First-principles data

## K4LiIO6 (C2/m)
PBE results
density: 3.28 g cm⁻³
cohesive energy: 3.35 eV atom⁻¹

## Nb3Ni20B6 (Fm-3m)
r²SCAN results
E_f: -0.4 eV atom⁻¹

## MnPtF6 (R-3)
r2SCAN+U fit to orders, Monte Carlo results
Néel point from a spin-model fit to magnetic orders: 17 K

## VCoNi5 (Cm)
r²SCAN results
remark: the magnetic order is undecided
magnetization M: 0.5 μB/atom

## K5Na7O6 (C2)
HSE06 results
calculated E_g^dir: 3.25 eV

## chloromagnesite (MgCl2)
vdW-DF-cx results
atomic volume: 23 Å³ per atom
experiment: volume 21.88 Å³/atom (diffraction)

## CuMn5Ge2O12 (P1)
r²SCAN results
remark: the magnetic order is undecided
magnetization M: 0.0 μB/atom

## α-GeTe (R3m)
r2SCAN+rVV10 results
atomic volume: 27 Å³ per atom
experiment: GeTe (Fm-3m): volume 27.16 Å³/atom (diffraction)